Computed values

fcc Ni, at 4.5 GPa; DFT-LDA; calculated electronic band gap: 0.00 eV; vs measured: Ni (Fm-3m) at ambient pressure: band gap 0 eV (a metal, no gap)
Ag2Au3Pd4Sn3 in P-3m1, no. 164, +2.4% equibiaxial strain in (11-20); rSCAN; calculated electronic band gap: 0.00 eV
orthorhombic BaO3Ti, +2.4% equibiaxial strain in (100); HSE06 hybrid DFT; calculated electronic band gap: 4.13 eV; vs measured: unstrained BaO3Ti (tetragonal, P4mm): band gap 3.3 eV
Ag5PS4Cl2 in Amm2; HSE06@PBE; calculated electronic band gap: 2.49 eV; vs measured: band gap 2.71 eV (powder, UV-vis-NIR diffuse reflectance)